First-principles data

At the DFT-PBEsol level, wurtzite CdTe (space group P63mc) shows an atomic volume of 34.2 Å3/atom. As measured, CdTe (F-43m) has a volume of 34.01 Å³/atom (diffraction).

According to MACE-MPA-0 (machine-learned potential), InGa2BSb4 (space group R3m) has an atomic volume of 28.4 Å3/atom.

According to SCAN+rVV10, Fr₂CsBiH₂F₄ (space group I4/mmm) has an atomic volume of 25.0 Å3/atom.

At the DFT-r2SCAN level, NiCuAl (space group Amm2) shows an atomic volume of 13.8 Å3/atom.

According to DFT-r2SCAN, ordered Hg₀.₅Cd₀.₂₅Zn₀.₂₅Te (space group I4̄) has an atomic volume of 33.5 Å3/atom.

At the DFT-r2SCAN level, ordered Ba₀.₅Sr₀.₅YSe₃ (space group Cm) shows an atomic volume of 32.8 Å3/atom.

At the SCAN+rVV10 level, LiRbK2OI2 (space group I4mm) shows an atomic volume of 33.1 Å3/atom.

According to GAM, CaTaO3 (space group Imma) has an atomic volume of 12.7 Å3/atom.

According to DFT-PBEsol, Rb2CsKAg4Te4 (space group C2/m) has an atomic volume of 33.5 Å3/atom.

At the DFT (LDA) level, gallium monoxide (GaO) (space group Imm2) shows an atomic volume of 14.9 Å3/atom.

At the DFT-r2SCAN level, HfTaNb (space group I4mm) shows an atomic volume of 19.4 Å3/atom.

According to HSE06+D3(BJ), HfTe2 (space group R-3m) has an atomic volume of 29.2 Å3/atom.

According to PET-MAD-S 1.6 (machine-learned potential), CuAl₅ (space group I4/mcm) has an atomic volume of 15.9 Å3/atom.

At the HISS level, In₃BN₃P (space group P3m1) shows an atomic volume of 14.4 Å3/atom.

According to PET-OMAD-S (machine-learned potential), rhombohedral Al4C3 (space group R-3m) (+1.5% biaxial strain in the (11-20) plane) has an atomic volume of 11.7 Å3/atom. As measured, unstrained Al4C3 (R-3m) has a volume of 11.42 Å³/atom (diffraction).

At the PET-MAD-S 1.6 (machine-learned potential) level, ordered In₀.₂₅Ga₀.₇₅P₀.₂₅Sb₀.₇₅ (space group Pmm2) shows an atomic volume of 28.0 Å3/atom.